DFT results

Pd<sub>2</sub>Ge [Pnma]
functional: GGA-PBE
density of states within about 0.4 eV of the Fermi level: 0.214 states/eV per atom

HgB<sub>2</sub>TiO<sub>6</sub> [R-3], biaxially strained by +1.5% in the (0001) plane
functional: GGA-PBEsol
volume: 10 Å³ per atom

WMo<sub>3</sub>S<sub>5</sub>Se<sub>3</sub> [Cm]
functional: PET-MAD-S 1.6+D3(BJ) (machine-learned potential)
volume: 19 Å³ per atom

BiSbSe<sub>3</sub> [Cc]
functional: GGA-PBE
lowest optical phonon at the zone centre (negative if imaginary): 33.14 cm⁻¹

Ca2FeNbO6 [P4/mmm]
functional: GGA-PBEsol
density of states within about 0.2 eV of the Fermi level: 0.291 states/eV per atom
spin polarisation near the Fermi level: -43.15 %
largest spin moment on one atom: 2.770 μB

GaAlO<sub>3</sub> [R-3c]
functional: GGA-PBEsol
volume: 9 Å³ per atom

MoB<sub>2</sub> [P6/mmm], lattice fixed to that of VB<sub>2</sub>
functional: r2SCAN meta-GGA
elastic constant C13: 389.9 GPa
elastic constant C33: 710.1 GPa
elastic constant C44: 271.5 GPa
Poisson's ratio (Hill average): 0.293
longitudinal speed of sound in a polycrystal: 9.896 km/s
transverse speed of sound in a polycrystal: 5.354 km/s

YSc<sub>2</sub>In<sub>2</sub>N<sub>5</sub> [Imm2], +1% axial strain along [100] at fixed cross-section
functional: GGA-PBE
mean distance to the nearest neighbour: 2.311 Å
shortest distance from In to its first shell of neighbours: 2.326 Å
longest distance from In to its first shell of neighbours: 2.465 Å

Mo<sub>4</sub>S<sub>3</sub>Se<sub>4</sub>Te [P3m1]
functional: rev-vdW-DF2
volume: 20 Å³ per atom

Ba<sub>2</sub>HfPbO<sub>6</sub> [P4/mmm]
functional: GGA-PBE
remark: doubtful: the gap is so narrow that the bands may be inverted
electron effective mass: 0.16 electron masses

SnBi<sub>2</sub>Te<sub>4</sub> [Fmmm]
functional: GGA-PBE
density: 6.932 g/cm³
mean distance to the nearest neighbour: 3.140 Å
measured: SnBi2Te4 (trigonal, R-3m): density 7.49 g/cm³ (calculated from lattice parameters)

Y<sub>3</sub>O<sub>4</sub>Cl [P4/mmm]
functional: GGA-PBEsol
formation energy: -3.3 eV per atom

Mg<sub>3</sub>Ga<sub>2</sub>N<sub>4</sub> [C2/c]
functional: GGA-PBE
theoretical band gap: 1.4 eV

CdGeN<sub>2</sub> [R3m]
functional: GGA-PBE
density of states within about 0.2 eV of the Fermi level: 0.131 states/eV per atom

Pb<sub>4</sub>Mg<sub>2</sub>Se<sub>4</sub>TeS [Amm2]
functional: GGA-PBEsol
formation energy: -0.7 eV per atom

Al<sub>2</sub>InGaTeSe<sub>3</sub>, 2D sheet, ε<sub>biax</sub> = -2% in plane
functional: DFT-LDA
remark: doubtful
ionization energy: 5.7 eV

YAlGa<sub>2</sub>N<sub>4</sub> [I-4], -1.6% [001] uniaxial strain
functional: r2SCAN meta-GGA
electron effective mass: 0.26 electron masses

CdHgSSe [P3m1]
functional: PET-OMat-S (machine-learned potential)
lowest optical phonon at the zone centre (negative if imaginary): 31.85 cm⁻¹

ZnSnO<sub>3</sub> [R-3], lattice fixed to that of ZnGeO<sub>3</sub>
functional: rigid-ion Morse (force field)
elastic constant C44: 120.8 GPa

In<sub>4</sub>AlP<sub>2</sub>Sb<sub>3</sub> [Imm2], biaxially strained by +0.5% in the (001) plane
functional: MACE-MPA-0 (machine-learned potential)
energy relative to the unstrained cell: 0.266 meV/atom
mean in-plane stress, positive in tension: 0.280 GPa

MoSeS [P-3m1], -0.5% [11-20] uniaxial strain
functional: PET-MAD-S 1.6+D3(BJ) (machine-learned potential)
volume: 19 Å³ per atom

MgSnZn<sub>2</sub>O<sub>4</sub> [P-42m], at 12 GPa
functional: GGA-PBE
electron effective mass: 0.40 electron masses

Al<sub>3</sub>P<sub>2</sub>As [C222]
functional: PET-MAD-S 1.6 (machine-learned potential)
longitudinal speed of sound in a polycrystal: 6.898 km/s
transverse speed of sound in a polycrystal: 3.977 km/s
elastic Debye temperature: 474.3 K

FeAl [Pm-3m], at 2.5 GPa
functional: r2SCAN meta-GGA
density of states within about 0.2 eV of the Fermi level: 0.998 states/eV per atom
mean Fermi velocity: 3.307 10⁵ m/s
spin polarisation near the Fermi level: -81.91 %
largest spin moment on one atom: 0.820 μB
measured: FeAl (Pm-3m) at ambient pressure: ordered moment 0 μB (for Fe)